{"formula": "monoclinic AlB3N3P", "sg": "Cm", "xc": "PET-OMat-S (machine-learned potential)", "G_H [GPa]": 84.56, "isotropic Young's modulus in the Voigt–Reuss–Hill (VRH) scheme [GPa]": 215.6, "Poisson's ratio (Voigt–Reuss–Hill average)": 0.275, "polycrystalline longitudinal elastic wave velocity v_l [km/s]": 9.980, "isotropic aggregate V_S [km/s]": 5.560, "elastic Debye temperature θ_D [K]": 854.2}
{"formula": "trigonal Ta5Mo", "sg": "P-3m1", "xc": "HSE06", "E_f [eV per atom]": -0.07}
{"formula": "monoclinic ordered Cs0.5Rb0.25K0.25F", "sg": "P2/m", "xc": "HSE06", "theoretical direct band gap [eV]": 7.428}
{"formula": "cubic KAg3HfSe4", "sg": "P-43m", "xc": "r2SCAN+D3(BJ)-ATM", "electron effective mass m* [m_0]": 0.29}
{"formula": "VAu", "sg": "P4/mmm", "xc": "PBEsol", "elastic Debye temperature θ_D [K]": 320.6}
{"formula": "orthorhombic Ru2CuAl3", "sg": "Cmmm", "xc": "WC", "remark": "doubtful: it includes the strain energy of another functional's geometry", "E_f [eV per atom]": -0.59}
{"formula": "tetragonal PtAgCu2", "sg": "I4/mmm", "xc": "r2SCAN+D3(BJ)", "cell volume per atom [Å³/atom]": 13.5}
{"formula": "TeO2F2", "sg": "Pmm2", "case": "on the lattice of WO2F2", "xc": "rVV10", "electronic DOS in a window of about ±0.4 eV centered on the Fermi energy [states/eV per atom]": 0.151, "frequency of the highest optical mode at Γ in the computed cell [cm⁻¹]": 729.8}
{"formula": "tetragonal Sr4GeTe5", "sg": "I4/mmm", "xc": "r2SCAN", "remark": "without LO-TO splitting", "highest-frequency Γ mode without LO–TO splitting [cm⁻¹]": 155}
{"formula": "orthorhombic ordered AlP0.25As0.75", "sg": "Amm2", "xc": "PBEsol", "remark": "without LO-TO splitting", "highest-frequency Γ mode without LO–TO splitting [cm⁻¹]": 400}
{"formula": "orthorhombic CaAuLi", "sg": "Imm2", "case": "at 3 GPa", "xc": "HSE06", "theoretical bandgap [eV]": 0.00, "lab value": "CaAuLi (Pnma) at ambient pressure: band gap 0 eV (metallic, no gap)"}
{"formula": "triclinic TiAgF6", "sg": "P-1", "case": "+0.5% biaxial strain in the (001) plane", "xc": "HSE06", "softest optical mode frequency at q = 0 (negative if unstable) [cm⁻¹]": 51.08}